[PET-OMat-S (machine-learned potential)] TaHfCN (P3m1, no. 156), lattice parameters set to TaNbCN values (remark: without LO-TO splitting): highest phonon wavenumber at q = 0 (without LO–TO splitting) = 657 1/cm
[GFN1-xTB (tight binding)] wurtzite InAs (remark: without LO-TO splitting): highest phonon wavenumber at q = 0 (without LO–TO splitting) = 232 1/cm [expt.: InAs (P63mc): highest zone-centre phonon = 217.2 cm⁻¹ (nanostructure, 78 K, Raman scattering)]
[PBE+D3(BJ)] CdCl2 (R-3m), +4.5% biaxial strain in the (0001) plane, other dimensions held (remark: without LO-TO splitting): highest phonon wavenumber at q = 0 (without LO–TO splitting) = 205 1/cm
[PET-OMAD-S (machine-learned potential)] ZrMoN2 (P-6m2, no. 187), (0001) plane strained biaxially by +0.5% (remark: without LO-TO splitting): highest phonon wavenumber at q = 0 (without LO–TO splitting) = 578 1/cm
[rVV10] SnO (Pmn21, no. 31), (010) plane strained biaxially by -1% (remark: without LO-TO splitting): highest phonon wavenumber at q = 0 (without LO–TO splitting) = 457 1/cm
[MACE-MPA-0 (machine-learned potential)] ScInTe2Se (P2/m, no. 10) (remark: without LO-TO splitting): highest phonon wavenumber at q = 0 (without LO–TO splitting) = 182 1/cm
[GGA-PBE] InGaAl2N4 (P-42m, no. 111) (remark: without LO-TO splitting): highest phonon wavenumber at q = 0 (without LO–TO splitting) = 653 1/cm
[GGA-PBE] WMoS2Se2, sheet, biaxial strain ε∥ = +2.25% (remark: without LO-TO splitting): highest phonon wavenumber at q = 0 (without LO–TO splitting) = 395 1/cm
[GGA-PBEsol] MgGeN2 (P3m1), -0.5% biaxial strain in the (0001) plane (remark: without LO-TO splitting): highest phonon wavenumber at q = 0 (without LO–TO splitting) = 822 1/cm
[MACE-MPA-0+D3(BJ) (machine-learned potential)] K4PtNiH4 (P4/mmm, no. 123), under uniaxial strain of -1% in the [110] direction (remark: without LO-TO splitting): highest phonon wavenumber at q = 0 (without LO–TO splitting) = 1959 1/cm
[Stillinger-Weber (force field)] 2H-ZnS, under uniaxial strain of +0.75% in the [0001] direction (remark: without LO-TO splitting): highest phonon wavenumber at q = 0 (without LO–TO splitting) = 473 1/cm [expt.: unstrained ZnS (F-43m): highest zone-centre phonon = 277 cm⁻¹ (Raman scattering at room temperature)]
[r²SCAN] Al2NP (P3m1, no. 156) (remark: without LO-TO splitting): highest phonon wavenumber at q = 0 (without LO–TO splitting) = 665 1/cm
[r²SCAN] WMo2 (P-3m1, no. 164), +1% biaxial strain in (0001), no Poisson relaxation (remark: without LO-TO splitting): highest phonon wavenumber at q = 0 (without LO–TO splitting) = 231 1/cm
[GGA-PBEsol] GaAl3N4 (P-4m2, no. 115), -3.6% biaxial strain in (110), no Poisson relaxation (remark: without LO-TO splitting): highest phonon wavenumber at q = 0 (without LO–TO splitting) = 871 1/cm
[GGA-PBE] SnGe3 (P-3m1, no. 164), (0001) plane strained biaxially by +1.5% (remark: without LO-TO splitting): highest phonon wavenumber at q = 0 (without LO–TO splitting) = 254 1/cm
[SevenNet-l3i5 (machine-learned potential)] GeTiO3 (Pm-3m) (remark: without LO-TO splitting): highest phonon wavenumber at q = 0 (without LO–TO splitting) = 556 1/cm
[PW91] zinc-blende CdS (remark: without LO-TO splitting): highest phonon wavenumber at q = 0 (without LO–TO splitting) = 234 1/cm [expt.: CdS (F-43m): highest zone-centre phonon = 246 cm⁻¹ (film, 4.1 nm, 100 K, in situ resonant Raman)]
[PET-OMAD-S+D3(BJ) (machine-learned potential)] chalcopyrite MgSiN2 (I-42d, no. 122), ε = +3% along [110], all other strain components zero (remark: without LO-TO splitting): highest phonon wavenumber at q = 0 (without LO–TO splitting) = 848 1/cm [expt.: unstrained MgSiN2 (wurtzite-derived orthorhombic, Pna21): highest zone-centre phonon = 1026 cm⁻¹ (powder, Raman)]
[r2SCAN+rVV10] 1T-TiSe2, -3.6% biaxial strain in (0001), no Poisson relaxation (remark: without LO-TO splitting): highest phonon wavenumber at q = 0 (without LO–TO splitting) = 330 1/cm
[EAM (force field)] hcp Ta (P63/mmc) (remark: doubtful: it relaxed to a cell whose proportions differ from the given one's by over 8%; without LO-TO splitting): highest phonon wavenumber at q = 0 (without LO–TO splitting) = 127 1/cm
[MACE-MPA-0 (machine-learned potential)] GeZn6O7 (C2/m, no. 12) (remark: without LO-TO splitting): highest phonon wavenumber at q = 0 (without LO–TO splitting) = 470 1/cm
[r²SCAN] cubic Li3Bi (Fm-3m), +2.4% biaxial strain in the (001) plane (remark: without LO-TO splitting): highest phonon wavenumber at q = 0 (without LO–TO splitting) = 320 1/cm
[GGA-PBE] HfZrC2 (P4/mmm), -4.5% uniaxial strain along [100] (remark: without LO-TO splitting): highest phonon wavenumber at q = 0 (without LO–TO splitting) = 550 1/cm
[SevenNet-l3i5 (machine-learned potential)] La2YLuO6 (P3m1, no. 156) (remark: without LO-TO splitting): highest phonon wavenumber at q = 0 (without LO–TO splitting) = 525 1/cm
[GFN1-xTB (tight binding)] GeSi3 (R3m, no. 160) (remark: without LO-TO splitting): highest phonon wavenumber at q = 0 (without LO–TO splitting) = 443 1/cm [expt.: Si0.75Ge0.25 (diamond-type random alloy, Fd-3m): highest zone-centre phonon = 502 cm⁻¹ (film, 300 K, Raman scattering)]
[MACE-MPA-0 (machine-learned potential)] BaMgOS (R3m, no. 160) (remark: without LO-TO splitting): highest phonon wavenumber at q = 0 (without LO–TO splitting) = 333 1/cm
[PET-OMat-S (machine-learned potential)] Zn2SiO4 (I-42m, no. 121) (remark: without LO-TO splitting): highest phonon wavenumber at q = 0 (without LO–TO splitting) = 868 1/cm
[GGA-PBEsol] NaCl-type ScS (remark: without LO-TO splitting): highest phonon wavenumber at q = 0 (without LO–TO splitting) = 325 1/cm
[GGA-PBEsol] SnSi3 (P3m1, no. 156), under uniaxial strain of +1.2% in the [1-100] direction (remark: without LO-TO splitting): highest phonon wavenumber at q = 0 (without LO–TO splitting) = 456 1/cm
[LAK] GeS, sheet (remark: doubtful: it relaxed to a cell whose proportions differ from the given one's by over 8%; without LO-TO splitting): highest phonon wavenumber at q = 0 (without LO–TO splitting) = 361 1/cm
[MACE-MPA-0 (machine-learned potential)] Ta3Nb4P7 (C2/m, no. 12) (remark: without LO-TO splitting): highest phonon wavenumber at q = 0 (without LO–TO splitting) = 394 1/cm
[MACE-MPA-0 (machine-learned potential)] Bi4S3Te3 (Immm, no. 71) (remark: without LO-TO splitting): highest phonon wavenumber at q = 0 (without LO–TO splitting) = 202 1/cm